CsMn₂SbS (I4mm) / r2SCAN+rVV10 / volume: 27.1 A^3/atom
Heusler Co₂VGa / PBE / volume: 12.0 A^3/atom; vs measured: volume = 12.08 Å³/atom (diffraction)
Na₃Mo₂Br₉ (Cm) / r2SCAN+U / volume: 31.1 A^3/atom
trimanganese carbide (Pnma) / r2SCAN / volume: 10.7 A^3/atom
Pb₃TaS₂ (P6̄m2) / r2SCAN+rVV10 / volume: 24.4 A^3/atom
(H₃O)H₃PO₄(H₂PO₄) (P1), non-spin-polarized / r2SCAN+rVV10 / volume: 10.0 A^3/atom
sodium lanthanum sulfide (R3m) / r2SCAN+rVV10 / volume: 25.4 A^3/atom
LiBe₃AlO₅ (P6₃mc) / r2SCAN / volume: 7.3 A^3/atom
LiCaSb (Pnma) / r2SCANh / volume: 24.6 A^3/atom
CaMnBi₂ (P4/nmm) / r2SCAN+rVV10 / volume: 27.6 A^3/atom; vs measured: volume = 28.05 Å³/atom (diffraction)
Na2GeP2S6 (P312) / r2SCAN+rVV10 / volume: 22.3 A^3/atom
Ba2Mn3CoAs4 (P42/mcm) / r2SCAN / volume: 22.8 A^3/atom
Fe4BeP (I422) / r2SCAN / volume: 10.6 A^3/atom
Rb₂NaCrF₆ (Fm3̄m) / r2SCAN+U / volume: 14.8 A^3/atom; vs measured: volume = 14.91 Å³/atom (diffraction)
Rh₂CuBe₃ (P3̄m1) / r2SCAN / volume: 10.2 A^3/atom
gamma-cuprous bromide / rev-vdW-DF2 / volume: 22.9 A^3/atom; vs measured: volume = 23.09 Å³/atom (diffraction)
Mn₃Fe₂F₁₂ (P622) / r2SCAN+U / volume: 18.2 A^3/atom
Zn₃Al₂Te₆ (P1) / HSEsol / volume: 29.2 A^3/atom
CaAuF₇ (Imma) / r2SCAN / volume: 17.5 A^3/atom
cubic tricesium hexafluoroaluminate / r2SCAN / volume: 19.9 A^3/atom; vs measured: volume = 20.26 Å³/atom (diffraction)
LaB2N3 (P6/mmm) / r2SCAN / volume: 11.4 A^3/atom
Y₃Co₂In₄ (P6̄) / r2SCAN / volume: 21.7 A^3/atom
CaMnTc₂O₆ (Pc) / HSE06 / volume: 11.3 A^3/atom
vanadium dioxyfluoride (P3₂) / r2SCAN+U / volume: 12.8 A^3/atom